PBE+D3(BJ) run on ordered In₀.₅Ga₁.₅O₃ [R3] finished: calculated energy band gap = 1.77 eV [expt.: In0.5Ga1.5O3 (alloy): band gap = 4.55 eV (PLD film)]
PBE0 run on Hf₃SnO₈ [Amm2] finished: calculated energy band gap = 5.35 eV
DFT (PBEsol) run on C54-TiSi₂, uniaxial strain ∥ [001]: -1% finished: calculated energy band gap = 0.00 eV [expt.: unstrained TiSi2 (Fddd): band gap = 0 eV (a metal, no gap)]
optB86b-vdW run on HfVO₄ [I4₁md] finished: calculated energy band gap = 0.00 eV
DFT (PBE) run on In₃Ga₂BN₆ [P3m1], at a pressure of 7.5 GPa finished: calculated energy band gap = 0.28 eV
DFT (PBEsol) run on PtNi2 [Immm], -1% uniaxial strain along [100] finished: calculated energy band gap = 0.00 eV
DFT (PBE) run on KNbO₃ [Pm] finished: calculated energy band gap = 1.96 eV
PBE+D3 run on Si₆GeC₅ [P31m], uniaxial strain ∥ [112̄0]: -1.5% finished: calculated energy band gap = 1.36 eV